DFT results

Formula; Symmetry; Case; Theory; Result; measured
Sc3TiIr4; P4/mmm; -; vdW-DF2; mean density of states in a window of roughly ±0.4 eV centred on E_F 0.553 states/eV per atom; -
L21 NbCo2Al; -; -; vdW-DF2; "mean density of states in a window of roughly ±0.4 eV centred on E_F 0.488 states/eV per atom; spin polarisation in the vicinity of the Fermi level 22.50 %; largest local spin magnetic moment μ_spin 0.988 μB"; ordered moment 0.67 μB (for Co)
Mg3La2Zn3; R3m; -; PBEsol; mean density of states in a window of roughly ±0.4 eV centred on E_F 0.454 states/eV per atom; -
MnAu2Ag; I-4m2; Ni atom occupying an Ag lattice site, 1 in 9; r2SCAN; "mean density of states in a window of roughly ±0.4 eV centred on E_F 0.334 states/eV per atom; spin polarisation in the vicinity of the Fermi level -20.91 %; net spin magnetization integrated over the cell 40.48 μB; largest local spin magnetic moment μ_spin 4.391 μB"; -
Y8GeP3Se4; R-3m; -; HSE06; mean density of states in a window of roughly ±0.4 eV centred on E_F 0.262 states/eV per atom; -
CaCuO2; Cmcm; -; MS-B86bl; mean density of states in a window of roughly ±0.4 eV centred on E_F 0.173 states/eV per atom; -
Ge2SbS3; P-1; Se atom occupying a Sb lattice site, 1 in 6; HSE06; mean density of states in a window of roughly ±0.4 eV centred on E_F 0.147 states/eV per atom; -
L12 TiIr3; Pm-3m; Mo substituting for Ir, 1 in 24; PBEsol+SOC; mean density of states in a window of roughly ±0.4 eV centred on E_F 0.744 states/eV per atom; -